| formula | space group | case | theory | volume per atom [Å³ per atom] | observed |
|---|---|---|---|---|---|
| Pd₃Ni₃GeSi₂ | Pm, #6 | +3% axial strain in the [100] direction | PET-OMat-S (machine-learned potential) | 13.3 | - |
| WAs₂ | C2/m, #12 | - | PET-OMAD-S (machine-learned potential) | 16.7 | - |
| Mn₃FeGe₄ | R3, #146 | under 4 GPa pressure | MACE-MPA-0 (machine-learned potential) | 12.9 | - |
| spinel MnRh₂O₄ | - | +1.2% (001) biaxial strain | CHGNet 0.3.0 (machine-learned potential) | 12.0 | - |
| CdZnIn4O8 | F-43m | - | r2SCAN | 13.4 | - |
| MnP-type PtGe | - | -3.6% (001) biaxial strain | MACE-MPA-0 (machine-learned potential) | 16.4 | unstrained PtGe (Pnma): volume = 16.08 Å³/atom (diffraction) |
| Li₄Pt₂AgAl | R3̄m, #166 | - | PBEsol | 13.1 | - |
| ordered ZnS₀.₅Se₀.₅ | Ima2, #46 | - | PBE | 21.8 | - |
| rock-salt AgCl | - | - | r2SCAN+D4 | 21.0 | volume = 21.33 Å³/atom (diffraction) |
| Ga2PN | R3m | - | PBE | 16.2 | - |
| Co₃NiCu₃Zn | P6̄m2, #187 | - | LDA | 10.8 | - |
| Ta₂Si₃C₅ | R3m, #160 | - | PET-OMat-S (machine-learned potential) | 12.0 | - |